| compound | space group | method | result | observed |
|---|---|---|---|---|
| HfAl2 | P6/mmm, No. 191 | r²SCAN | theoretical band gap 0.00 eV | - |
| Tl2CdGeSe4 | I-42m, No. 121 | HSEsol | volume 26.5 Å³/atom | - |
| Na3AgCu2O6 | P-1, No. 2 | HSE | theoretical least direct gap 2.55 eV | - |
| Pb5O2F6 | Cm, No. 8 | GGA-PBE | volume 24.0 Å³/atom | - |
| MnPtGe | Pnma, No. 62 | r²SCAN | net moment 0.00 μB/atom | MnPtGe (P-62c): saturation moment per atom 1.1 μB (powder, 1.8 K, SQUID magnetometry) |
| K2Pb2O3 | I213, No. 199 | DD-r²SCANH with spin-orbit coupling | theoretical band gap 2.42 eV | - |
| Ba4Sb2O | I4mm | HSE | theoretical least direct gap 1.20 eV | - |
| LiTlWO4 | F-43m, No. 216 | r²SCAN | net moment 0.00 μB/atom | - |